Compound  Symmetry  Functional  Remark  Result  measured
La2NiMnO6  P-62c  r2SCAN+U  -  max. atomic moment 2.61 Bohr magnetons; magnetization 0.00 T; energy of the lowest non-ferromagnetic order relative to the ferromagnetic state -33 meV per magnetic atom  La2NiMnO6 (P21/c): net moment = 0.495 μB/atom (roughly, at 5 K, from the saturation magnetisation, on a polycrystal); La2NiMnO6 (double perovskite): ordered moment = 3 μB (ceramic, for Mn, neutron diffraction)
CoNi₇  Im3̄m, no. 229  DFT (r2SCAN)  -  max. atomic moment 2.10 Bohr magnetons; magnetization 0.87 T; magnitude of the spin polarization at the Fermi level 68 %; energy of the lowest non-ferromagnetic order relative to the ferromagnetic state 57 meV per magnetic atom  -
FeScGeSe₅  P1̄, no. 2  r2SCAN+rVV10  -  max. atomic moment 3.43 Bohr magnetons; magnetization 0.00 T; energy of the lowest non-ferromagnetic order relative to the ferromagnetic state -236 meV per magnetic atom  -
FeVO(PO₄)  C2/c, no. 15  r2SCAN+U  -  max. atomic moment 3.52 Bohr magnetons; magnetization 0.26 T; energy of the lowest non-ferromagnetic order relative to the ferromagnetic state -4 meV per magnetic atom  -
Pt₂O₃  P1̄, no. 2  DFT (r2SCAN)  the magnetic order is undecided  max. atomic moment 0.35 Bohr magnetons; magnetization 0.03 T; magnitude of the spin polarization at the Fermi level 27 %; energy of the lowest non-ferromagnetic order relative to the ferromagnetic state -1 meV per magnetic atom  -
Fe₃Rh₄Sn  Im3̄m, no. 229  DFT (r2SCAN)  -  max. atomic moment 3.43 Bohr magnetons; magnetization 0.00 T; magnitude of the spin polarization at the Fermi level 0.00 %; energy of the lowest non-ferromagnetic order relative to the ferromagnetic state -9 meV per magnetic atom  -
CaMnAl₂O₆  C2/m, no. 12  r2SCAN+U  -  max. atomic moment 2.64 Bohr magnetons; magnetization 0.00 T; energy of the lowest non-ferromagnetic order relative to the ferromagnetic state -1 meV per magnetic atom  -
MnGe  P6₃/mmc, no. 194  DFT (r2SCAN)  -  max. atomic moment 3.32 Bohr magnetons; magnetization 1.10 T; magnitude of the spin polarization at the Fermi level 25 %  MnGe (B20 cubic, P213): ordered moment = 1.83 μB (for Mn, 10 K, neutron powder diffraction); MnGe (cubic B20 (FeSi type), P213): saturation moment per atom = 1 μB (ceramic, high-field magnetisation)
Ti₄Cu₈In₃Al  Pm3̄m, no. 221  DFT (r2SCAN)  -  max. atomic moment 0.67 Bohr magnetons; magnetization 0.00 T; magnitude of the spin polarization at the Fermi level 0.00 %; energy of the lowest non-ferromagnetic order relative to the ferromagnetic state -6.4 meV per magnetic atom  -
Y2Fe2Pd  I4/mmm  DFT (r2SCAN)  -  max. atomic moment 2.68 Bohr magnetons; magnetization 0.54 T; magnitude of the spin polarization at the Fermi level 34 %; energy of the lowest non-ferromagnetic order relative to the ferromagnetic state 19 meV per magnetic atom  -
Cu2IrO4  P21  DFT (r2SCAN)  -  max. atomic moment 0.57 Bohr magnetons; magnetization 0.00 T; magnitude of the spin polarization at the Fermi level 0.00 %; energy of the lowest non-ferromagnetic order relative to the ferromagnetic state -48 meV per magnetic atom  -
SrPb₃Fe₄O₄(BO₃)₄  Pm, no. 6  r2SCAN+U+rVV10  -  max. atomic moment 3.91 Bohr magnetons; magnetization 0.00 T; energy of the lowest non-ferromagnetic order relative to the ferromagnetic state -47 meV per magnetic atom  -